ordered In₀.₈Al₀.₂P₀.₈As₀.₂ in Imm2; GFN1-xTB (tight binding); V/N 26 Å³ per atom
TiVSi4 in Amm2, +1.2% biaxial strain in the (010) plane; SevenNet-l3i5 (machine-learned potential); V/N 14 Å³ per atom
BC8 silicon, biaxial ε_∥ = -1.5%, (001) plane; EDIP (force field); V/N 19 Å³ per atom; vs lab value: unstrained Si (Ia-3): volume = 18.26 Å³/atom (diffraction)
Na2TaNbO6 in R-3; DFT-PBEsol; V/N 12 Å³ per atom
MgScPtSi in P63mc, -1.5% uniaxial strain along [1-100]; PET-MAD-S 1.6 (machine-learned potential); V/N 17 Å³ per atom
α-quartz silica, biaxial ε_∥ = -1%, (0001) plane; non-SCC DFTB (tight binding); V/N 12 Å³ per atom; vs lab value: unstrained SiO2 (P3221): volume = 12.56 Å³/atom (diffraction)
actinium nitride in P6₃mc; TPSS; V/N 25 Å³ per atom
face-centered cubic palladium; DFT (LDA); V/N 14 Å³ per atom; vs lab value: volume = 14.75 Å³/atom (diffraction)
ordered Ga₀.₅Al₀.₅Sb₀.₂₅As₀.₇₅ in Fmm2, at 4 GPa; PET-MAD-S 1.6 (machine-learned potential); V/N 23 Å³ per atom
ψ-In₂Au₃, uniaxial strain ε = +1% along [112̄0]; DFT-PBE; V/N 22 Å³ per atom
Cu2SSe in P-6m2, at 4 GPa; SevenNet-0 (machine-learned potential); V/N 15 Å³ per atom
ordered PtGe₀.₂₅Si₀.₇₅ in Pm, uniaxial strain ε = +2.4% along [100]; PET-OMat-S (machine-learned potential); V/N 16 Å³ per atom